r2SCAN+rVV10 gives rhombohedral K3Pu3VS8 [R-3m, #166] a V/N of 27 Å3/atom.
r2SCAN+rVV10 gives Sr3Sn2As4 [C2/c] a V/N of 30 Å3/atom.
r2SCAN+U gives monoclinic FrPu2F8 [C2/m, #12] a V/N of 17 Å3/atom.
r²SCAN predicts that Sc6Sb2P [P-62m] has a V/N of 22 Å3/atom.
r2SCAN+rVV10 predicts that orthorhombic Cs3CrSe2S2 [Fmm2, #42] has a V/N of 36 Å3/atom.
r²SCAN predicts that orthorhombic BaSr2WN4 [Pbca, #61] has a V/N of 19 Å3/atom.
r²SCAN predicts that CrMnRhGa [F-43m] has a V/N of 14 Å3/atom.
r²SCAN gives tetragonal Hf2N [I41/amd, #141] a V/N of 16 Å3/atom.
r2SCAN+rVV10 gives monoclinic CaSnCl6 [C2/m, #12] a V/N of 27 Å3/atom.
r²SCAN predicts that orthorhombic Mg2Co2Ga [Immm, #71] has a V/N of 15 Å3/atom.
r²SCAN gives monoclinic TlAc(BO3)2 [C2/c, #15] a V/N of 13 Å3/atom.
r²SCAN gives tetragonal Ni15ZnAl4 [P4/mmm, #123] a V/N of 11 Å3/atom.
r²SCAN gives orthorhombic CuZn3Ga [Cmcm, #63] a V/N of 14 Å3/atom.
r2SCAN+rVV10 predicts that triclinic MoSe4At [P-1, #2] has a V/N of 28 Å3/atom.
r²SCAN predicts that orthorhombic Ag7Zn2Ga2 [Imm2, #44] has a V/N of 17 Å3/atom.
r²SCAN predicts that tetragonal Sr2ZrIr4Ge3 [P-4m2, #115] has a V/N of 20 Å3/atom.
r2SCAN+rVV10 predicts that monoclinic Mn2TaS6 [C2/m, #12] has a V/N of 19 Å3/atom.
r2SCAN+rVV10 gives C4H4O4 [Pc] a V/N of 9 Å3/atom. In experiments on C4H4O4 (Pc), the volume is 9.67 Å³/atom (180 K, diffraction).
r2SCAN+rVV10 gives monoclinic C6N2Se2S2Cl2 [P21/c, #14] a V/N of 16 Å3/atom.
r2SCAN+U gives Sr2LaPuO6 [P21/c] a V/N of 16 Å3/atom.
r²SCAN predicts that Cr2CoGe [F-43m] has a V/N of 13 Å3/atom.
r²SCAN gives monoclinic BaAg2ZnF6 [P21/c, #14] a V/N of 15 Å3/atom.
r2SCAN+rVV10 gives monoclinic Ba6As3Se [P21/c, #14] a V/N of 40 Å3/atom.
r²SCAN predicts that hexagonal Cr4ZnC2As [P-6m2, #187] has a V/N of 12 Å3/atom.